Computed values

With HSE06, we obtain for hexagonal Pr3WO6(BO3) in P6_3 (remark: 4f levels left out) a calculated energy band gap of 4.89 eV. Calculations on orthorhombic cesium copper niobium selenide Cs2CuNbSe4 in Fddd with r²SCAN+rVV10 yield a Pugh ratio (K/G) of 3.03, a longitudinal sound velocity vL of 2.49 km s⁻¹, a speed of sound (transverse waves) of 1.19 km s⁻¹, a mean sound speed of 1.34 km s⁻¹, a Debye temperature θD of 124 K and a theoretical minimum κL of 0.26 W m-1 K-1. Calculations on CrPtGa in Cm with r2SCAN yield a ρλ figure of merit along the worst transport axis of 23.4 ×10⁻¹⁶ Ω m² and a spin polarization of the current of -11 %. Calculations on orthorhombic Ca2GaSn intermetallic in Amm2 with r2SCAN yield an unscreened intraband plasma energy of 2.57 eV, a lowest principal unscreened plasma frequency of 1.37 eV, a first (lowest) plasmon energy of 12.38 eV, an interband transition threshold of 0.33 eV, a total solar absorptance of an opaque surface of 54 % and a luminous transmittance of a 10 nm thick film of 28 %. With r2SCAN, we obtain for rhombohedral scandium titanium sulfide ScTi4S8 in R-3m a calculated energy band gap of 0.00 eV. With r2SCAN, we obtain for orthorhombic chromium cobalt nitride Cr3CoN in Cmcm a magnetic moment per atom of 0.00 μB/atom. With r2SCAN, we obtain for tetragonal Ca2Pt4InGa3 intermetallic in P-4m2 a G of 29.7 GPa, a Young's modulus of elasticity of 82.1 GPa, a Poisson ratio of 0.38, a ρ_calc of 10.2 g/cm³, a bulk modulus of 112 GPa and a Ranganathan–Ostoja-Starzewski anisotropy index of 0.81. With r²SCAN + spin-orbit coupling, we obtain for Hf2Co2In in Immm a magnetocrystalline anisotropy coefficient of 0.98 MJ/m³, a magnetic anisotropy ΔE of 0.26 meV per magnetic atom, an anisotropy field of 12 T, a hardness parameter κ of 5.32, an upper bound on (BH)_max of 9 kJ/m³ and a spin magnetization of 0.21 T. With r²SCAN+rVV10, we obtain for K2NpGeTe4 in P2/m a NN Ge–Te separation of 3.02 Å, a NN Np–Te separation of 3.02 Å and a NN K–Te separation of 3.48 Å. With r²SCAN+rVV10, we obtain for monoclinic TlHfH2Cl8 in C2/m a n(Cl 3p) per atom summed over filled states of 5.3 and a mean energy of the filled chlorine 3p states measured from the Fermi level of -2.74 eV. With r2SCAN, we obtain for monoclinic lanthanum platinum silicide La3Pt4Si2 in C2/m a volume per atom of 22.5 Å3/atom. With r2SCAN, we obtain for tetragonal VNiPt2 intermetallic in I4/mmm a σ_abs/V for a small spherical nanoparticle in water at λ = 400–700 nm of 7.4 μm²/μm³ and a σ_abs/V for a small spherical nanoparticle in water at λ = 700–1350 nm of 3.1 μm²/μm³. Calculations on trigonal scandium oxide Sc2O in P-3m1 with r2SCAN yield a volume per atom of 15.4 Å3/atom. Calculations on orthorhombic La2MgBi5 intermetallic in Cmmm with r²SCAN+rVV10 yield a partial DOS of La 5d states at EF per eV and La atom of 0.37, a partial DOS of La 4f states at EF per eV and La atom of 0.16, a partial DOS of Bi 6s states at EF per eV and Bi atom of 0.024 and a partial DOS of Bi 6p states at EF per eV and Bi atom of 0.48. Calculations on orthorhombic Pr4O4Se3 in Amm2 with HSE06 (remark: 4f levels left out) yield a calculated smallest direct gap of 2.27 eV. In the lab, it shows a band gap of 1.87 eV (diffuse reflectance). With r2SCAN, we obtain for rhombohedral manganese ruthenium sulfide Mn3RuS6 in R-3 an average Bader volume of Mn of 9.7 Å³, an average Bader volume of Ru of 13.7 Å³ and an average Bader volume of S of 21.5 Å³. With r2SCAN, we obtain for MgRh2Sn2 in P4/mbm a G of 43.9 GPa, a Young's modulus of elasticity of 119 GPa, a Poisson ratio of 0.35, a ρ_calc of 8.63 g/cm³, a bulk modulus of 133 GPa and a Ranganathan–Ostoja-Starzewski anisotropy index of 0.62. Calculations on tetragonal WPd5Ag2 intermetallic in I4/mmm with r2SCAN yield an average W Bader charge of 1.17 e, an average Pd Bader charge of -0.26 e and an average Ag Bader charge of 0.06 e. With r²SCAN+U+rVV10, we obtain for trigonal cesium magnesium vanadium chloride Cs2MgVCl6 in P-3m1 a volume per atom of 27.2 Å3/atom. Calculations on cubic NbRe intermetallic in Pm-3m with r2SCAN yield a D(EF) of 0.22 per eV per atom. Calculations on iridium-193 Mössbauer spectra of tetragonal FeNi2Ir intermetallic in P4/mmm with r2SCAN yield an Ir Mössbauer isomer shift with respect to iridium metal of 0.66 mm/s. With r2SCAN, we obtain for tetragonal TiPd5Al2 intermetallic in I4/mmm a volume per atom of 14.5 Å3/atom. With r2SCAN, we obtain for triclinic Ba(AsF6)F in P-1 a 24 component of the elastic stiffness tensor in Voigt notation of -5.7 GPa, a 25 component of the elastic stiffness tensor in Voigt notation of -0.8 GPa, a 26 component of the elastic stiffness tensor in Voigt notation of 2.4 GPa, a 34 component of the elastic stiffness tensor in Voigt notation of -2.3 GPa, a 35 component of the elastic stiffness tensor in Voigt notation of -5.0 GPa and a 36 component of the elastic stiffness tensor in Voigt notation of 1.4 GPa. Calculations on rhombohedral MnSbF2 in R-3m with r²SCAN+U+rVV10 (remark: elastically unstable) yield a 11 component of the elastic stiffness tensor in Voigt notation of 94.6 GPa, a 12 component of the elastic stiffness tensor in Voigt notation of 55.9 GPa, a 13 component of the elastic stiffness tensor in Voigt notation of 9.5 GPa, a 33 component of the elastic stiffness tensor in Voigt notation of 23.0 GPa, a 44 component of the elastic stiffness tensor in Voigt notation of -1.5 GPa and a 14 component of the elastic stiffness tensor in Voigt notation of 0.1 GPa. With r²SCAN+U, we obtain for orthorhombic calcium copper magnesium oxide CaCuMg14O16 in Pmmm a n(Cu 3d) per atom summed over filled states of 9.2, an occupied Cu 3d band centre relative to the VBM of -3.94 eV, a n(O 2p) per atom summed over filled states of 5.5 and an occupied O 2p band centre relative to the VBM of -2.93 eV. Calculations on hexagonal lanthanum copper tin selenide La3CuSnSe7 in P6_3 with r²SCAN+rVV10 yield an average La Bader charge of 1.86 e, an average Cu Bader charge of 0.29 e, an average Sn Bader charge of 1.27 e and an average Se Bader charge of -1.02 e. Calculations on cubic barium nickel tantalum oxide Ba2NiTaO6 in Fm-3m with r²SCAN+U yield a real part of the dielectric function at 633 nm of 1.2 and an ε2 at 633 nm of 0.35. Calculations on K2TlCeSe4 in P2/m with r²SCAN+rVV10 yield a volume per atom of 29.9 Å3/atom. With r2SCAN, we obtain for orthorhombic barium calcium gallium oxide BaCaGa4O8 in Imm2 a Pugh ratio (K/G) of 2.05, a longitudinal sound velocity vL of 5.52 km s⁻¹, a speed of sound (transverse waves) of 3.00 km s⁻¹, a mean sound speed of 3.35 km s⁻¹, a Debye temperature θD of 414 K and a theoretical minimum κL of 1.1 W m-1 K-1. Calculations on tetragonal lanthanum silver oxide La2AgO2 in I4/mmm with r2SCAN yield a D(EF) of 0.30 per eV per atom. With r2SCAN, we obtain for tetragonal ScFe2Al4 intermetallic in I4/mmm a volume per atom of 14.9 Å3/atom. With r2SCAN, we obtain for tetragonal SrNi4In6 intermetallic in I-42m a real part of the dielectric function at 633 nm of 5.0 and an ε2 at 633 nm of 29.